Compound & Space group & Case & Functional & Remark & Result & lab value \\
\hline
BiSbSeTe$_{2}$ & - & V$_\text{Sb}$[0] (site 3 of 3) in a sheet, supercell size: 30 atoms & HSE06 & - & theoretical largest eigenvalue gap in the neighborhood of the Fermi level 1.109 eV; theoretical gap between the highest occupied and lowest unoccupied levels 0.000 eV & - \\
ordered GaP$_{0.25}$As$_{0.75}$ & #156 & - & r2SCAN+D3(BJ) & - & theoretical largest eigenvalue gap in the neighborhood of the Fermi level 0.959 eV; theoretical gap between the highest occupied and lowest unoccupied levels 0.959 eV & GaP0.25As0.75 (alloy, F-43m): band gap 1.72 eV (film, photoluminescence) \\
Mg$_{2}$Si & #225 & - & DSH & - & theoretical largest eigenvalue gap in the neighborhood of the Fermi level 0.583 eV; theoretical gap between the highest occupied and lowest unoccupied levels 0.583 eV & band gap 0.78 eV (optical indirect gap) \\
Ga3AlP4 & P3m1 & In substituting for Al (site 1 of 2), 1 in 6 & HSE06 & - & theoretical largest eigenvalue gap in the neighborhood of the Fermi level 2.156 eV; theoretical gap between the highest occupied and lowest unoccupied levels 2.156 eV & - \\
Ba2VPO7 & Cm & neutral O vacancy (site 3 of 5), 33-atom cell & DD-RSH-CAM & - & theoretical largest eigenvalue gap in the neighborhood of the Fermi level 5.245 eV; theoretical gap between the highest occupied and lowest unoccupied levels 5.245 eV & - \\
cubic ZnS & - & Mg$_\text{Zn}$, substituted fraction x = 1/16 & r2SCAN+D3(BJ)-ATM & - & theoretical largest eigenvalue gap in the neighborhood of the Fermi level 2.820 eV; theoretical gap between the highest occupied and lowest unoccupied levels 2.820 eV & undoped ZnS (β, F-43m): band gap 3.6 eV (0 K) \\
Cd$_{2}$Zn$_{2}$S$_{3}$Se & #42 & - & PBEsol & - & theoretical largest eigenvalue gap in the neighborhood of the Fermi level 1.156 eV; theoretical gap between the highest occupied and lowest unoccupied levels 1.156 eV & - \\
paratellurite (TeO$_{2}$) & - & Hf$_\text{Te}$, substituted fraction x = 1/8 & WC & - & theoretical largest eigenvalue gap in the neighborhood of the Fermi level 2.734 eV; theoretical gap between the highest occupied and lowest unoccupied levels 2.734 eV & undoped TeO2 (α, P41212): optical gap 3.75 eV \\
triclinic ZnKB₃O₆ & P1̄, #2 & neutral interstitial zinc, 44-atom cell & r2SCAN & - & theoretical largest eigenvalue gap in the neighborhood of the Fermi level 2.858 eV; theoretical gap between the highest occupied and lowest unoccupied levels 2.858 eV & - \\
ordered MoS$_{0.5}$Se$_{1.5}$ & #156 & V$_\text{S}$[0], supercell size: 24 atoms & PBE0@PBE & - & theoretical largest eigenvalue gap in the neighborhood of the Fermi level 1.082 eV; theoretical gap between the highest occupied and lowest unoccupied levels 1.082 eV & - \\
CdHgZnS$_{3}$ & #1 & - & HSE06@PBE & - & theoretical largest eigenvalue gap in the neighborhood of the Fermi level 1.543 eV; theoretical gap between the highest occupied and lowest unoccupied levels 1.543 eV & - \\
wurtzite-stannite MgCu$_{2}$SiS$_{4}$ & - & Mo$_\text{Si}$, substituted fraction x = 1/4 & DD-r2SCANH & - & theoretical largest eigenvalue gap in the neighborhood of the Fermi level 2.213 eV; theoretical gap between the highest occupied and lowest unoccupied levels 2.213 eV; total magnetization of the cell 2 μB; largest on-site spin moment 1.350 μB & undoped MgCu2SiS4 (orthorhombic, Pmn21): band gap 3.2 eV \\
Mg$_{3}$Cd$_{3}$S$_{2}$Se$_{4}$ & #156 & Hg$_\text{Cd}$ (next to 3 S and 1 Se), substituted fraction x = 1/12 & HSE06 & - & theoretical largest eigenvalue gap in the neighborhood of the Fermi level 1.902 eV; theoretical gap between the highest occupied and lowest unoccupied levels 1.902 eV & - \\
Mn$_{2}$CuAs$_{2}$O$_{8}$ & #2 & - & PBE0-1/3 & doubtful & theoretical largest eigenvalue gap in the neighborhood of the Fermi level 4.657 eV & - \\
Ba3Sb2O & Pbam & - & HSE06 & - & theoretical largest eigenvalue gap in the neighborhood of the Fermi level 0.918 eV; theoretical gap between the highest occupied and lowest unoccupied levels 0.918 eV & - \\
VOF$_{2}$ & #34 & Cl$_\text{O}$, substituted fraction x = 1/8 & M08-HX & - & theoretical largest eigenvalue gap in the neighborhood of the Fermi level 6.663 eV; theoretical gap between the highest occupied and lowest unoccupied levels 6.663 eV; total magnetization of the cell 9 μB; largest on-site spin moment 1.830 μB & - \\
Ga$_{6}$AlN$_{7}$ & #160 & - & LDA & - & theoretical largest eigenvalue gap in the neighborhood of the Fermi level 1.943 eV; theoretical gap between the highest occupied and lowest unoccupied levels 1.943 eV & - \\
Ruddlesden-Popper Sr$_{2}$TiO$_{4}$ & #139 & - & HSE12s & - & theoretical largest eigenvalue gap in the neighborhood of the Fermi level 3.829 eV; theoretical gap between the highest occupied and lowest unoccupied levels 3.829 eV & band gap 3.5 eV (powder, UV-Vis against BaSO4) \\
ordered GaTe$_{0.5}$S$_{0.5}$ & #8 & Zn$_\text{Ga}$ (site 1 of 6), substituted fraction x = 1/18 & r2SCAN+rVV10 & - & theoretical largest eigenvalue gap in the neighborhood of the Fermi level 1.019 eV; theoretical gap between the highest occupied and lowest unoccupied levels 0.000 eV & - \\
In$_{3}$GaSeS$_{3}$ & #6 & V$_\text{S}$[0] (next to 3 In), supercell size: 32 atoms & HSE06 & - & theoretical largest eigenvalue gap in the neighborhood of the Fermi level 1.811 eV; theoretical gap between the highest occupied and lowest unoccupied levels 1.811 eV & - \\
tetragonal SrMoO$_{4}$ & - & - & LDA & - & theoretical largest eigenvalue gap in the neighborhood of the Fermi level 3.764 eV; theoretical gap between the highest occupied and lowest unoccupied levels 3.764 eV & - \\
2H-SnS$_{2}$ & #164 & Zr$_\text{Sn}$, substituted fraction x = 1/9 & DD-RSH-CAM & - & theoretical largest eigenvalue gap in the neighborhood of the Fermi level 2.301 eV; theoretical gap between the highest occupied and lowest unoccupied levels 2.301 eV & undoped SnS2 (P-3m1): band gap 2.28 eV (single crystal, XPS and inverse photoemission) \\
β-CuGaO$_{2}$ & - & In$_\text{Ga}$, 6.25% In-doped & r2SCAN & - & theoretical largest eigenvalue gap in the neighborhood of the Fermi level 0.260 eV; theoretical gap between the highest occupied and lowest unoccupied levels 0.260 eV & CuGaO2 (Pna21): optical gap 1.47 eV (at an unstated temperature, by diffuse reflectance, on a powder) \\
Hf$_{3}$ZrSSe$_{7}$ & #156 & Te$_\text{Se}$ (site 7 of 7), substituted fraction x = 1/21 & M11 & - & theoretical largest eigenvalue gap in the neighborhood of the Fermi level 5.751 eV; theoretical gap between the highest occupied and lowest unoccupied levels 5.751 eV & - \\
Ag$_{6}$TaNbS$_{8}$ & #115 & - & HISS+SOC & - & theoretical largest eigenvalue gap in the neighborhood of the Fermi level 2.929 eV; theoretical gap between the highest occupied and lowest unoccupied levels 2.929 eV & - \\
Mg$_{3}$Cd$_{3}$S$_{5}$Te & #8 & - & M06-SX & - & theoretical largest eigenvalue gap in the neighborhood of the Fermi level 2.254 eV; theoretical gap between the highest occupied and lowest unoccupied levels 2.254 eV & - \\
In4Ga3PAs6 & P1 & - & r2SCAN-L & - & theoretical largest eigenvalue gap in the neighborhood of the Fermi level 0.270 eV; theoretical gap between the highest occupied and lowest unoccupied levels 0.270 eV & - \\
ScInS$_{2}$ & #194 & P$_\text{S}$, substituted fraction x = 1/16 & r2SCAN+D3(BJ) & doubtful: the cells may differ in a second way, such as a distortion that only some of them made, so their differences needn't come from the stated change & theoretical largest eigenvalue gap in the neighborhood of the Fermi level 0.641 eV; theoretical gap between the highest occupied and lowest unoccupied levels 0.000 eV & - \\
Ga$_{3}$AlSeTe$_{5}$ & #8 & As$_\text{Te}$ (site 2 of 5), substituted fraction x = 1/15 & HSE06 & - & theoretical largest eigenvalue gap in the neighborhood of the Fermi level 1.458 eV; theoretical gap between the highest occupied and lowest unoccupied levels 0.000 eV & - \\
K$_{4}$Ta$_{3}$NbO$_{12}$ & #166 & - & PBEsol & - & theoretical largest eigenvalue gap in the neighborhood of the Fermi level 1.945 eV; theoretical gap between the highest occupied and lowest unoccupied levels 1.945 eV & - \\
Sc$_{2}$PbZrO$_{6}$ & #146 & - & HSE12s & - & theoretical largest eigenvalue gap in the neighborhood of the Fermi level 4.424 eV; theoretical gap between the highest occupied and lowest unoccupied levels 4.424 eV & - \\
Ga$_{3}$P$_{2}$As & #31 & - & PBEsol & - & theoretical largest eigenvalue gap in the neighborhood of the Fermi level 1.187 eV; theoretical gap between the highest occupied and lowest unoccupied levels 1.187 eV & - \\